When calcium hexaboride [Pm-3m] is calculated with LDA, the average volume per atom is 9.8 Å3/atom. In the lab, CaB6 (Pm-3m) shows a volume of 10.21 Å³/atom (diffraction).
We ran r²SCAN on ilmenite-type MgGeO3 [R-3] (at 2.5 GPa) and found that its average electron effective mass is 0.36 m_e.